Computed values

Nb<sub>3</sub>TiC<sub>2</sub>Ge<sub>2</sub> (#156) by vdW-DF2 -> calculated electronic band gap 0.00 eV
Ca<sub>3</sub>In<sub>2</sub>Ge (#65) by HSE06 -> calculated electronic band gap 0.00 eV
copper cadmium germanium sulfide (#121) by PBEsol -> C<sub>13</sub> 67.10 GPa, C<sub>33</sub> 99.47 GPa, C<sub>44</sub> 40.06 GPa, Poisson's ratio (Voigt–Reuss–Hill average) 0.336, longitudinal wave speed c<sub>L</sub> in a polycrystal 5.038 km/s, transverse elastic wave velocity in the polycrystal 2.503 km/s
Y3Sc2InN6 (C2/m) by HSE06 -> formation energy per atom -1.51 eV atom⁻¹
rock salt indium(II) telluride, -1% uniaxial strain along [111] by WC -> calculated electronic band gap 0.00 eV; vs expt.: unstrained InTe (I4/mcm): band gap 0.22 eV (polycrystal, optical absorption)
NbTiSb (#129) by PBEsol -> lowest optical-branch frequency at the BZ center (negative for an imaginary mode) 63.37 cm^-1
In<sub>3</sub>AlP<sub>2</sub>As<sub>2</sub> (#38), +1% uniaxial strain along [001] by HSE06 -> unit cell dimension a 4.145 Å, lattice constant b 8.319 Å, c-axis lattice parameter 11.91 Å, mass per unit volume 4.715 g/cm3, average nearest-neighbour interatomic distance 2.501 Å, minimum first-shell coordination distance d<sub>min</sub> of P 2.457 Å
LaYAg2Te4 (P21) by MACE-MPA-0+D3(BJ) (machine-learned potential) -> Hill-averaged shear modulus G<sub>H</sub> 20.66 GPa, E<sub>Hill</sub> 53.27 GPa, highest Γ-point phonon frequency of the simulation cell 176.6 cm^-1, alloy formation enthalpy from the P212121 parent compounds YAgTe<sub>2</sub> and LaAgTe<sub>2</sub> 3.869 meV per atom, Poisson's ratio (Voigt–Reuss–Hill average) 0.289, longitudinal wave speed c<sub>L</sub> in a polycrystal 3.239 km/s
delta′-NbN (P63/mmc) by HSE06 (remark: doubtful: it includes the strain energy of another functional's geometry) -> formation energy per atom -1.32 eV atom⁻¹; vs expt.: NbN (hexagonal): formation enthalpy -55.9 kcal/mol (298 K)
Ca<sub>6</sub>ZrSe<sub>8</sub> (#225), -2.25% biaxial strain in the (001) plane, other dimensions held by HSE06 (remark: without LO-TO splitting) -> highest-frequency Γ mode without LO–TO splitting 276 cm^-1
MoNb<sub>3</sub>C<sub>2</sub>N<sub>2</sub> (#123) by PET-OMat-S (machine-learned potential) -> lowest optical-branch frequency at the BZ center (negative for an imaginary mode) -228.9 cm^-1
Hf<sub>2</sub>PdAu (#225) by HSE12s -> volume per atom 19.0 A^3/atom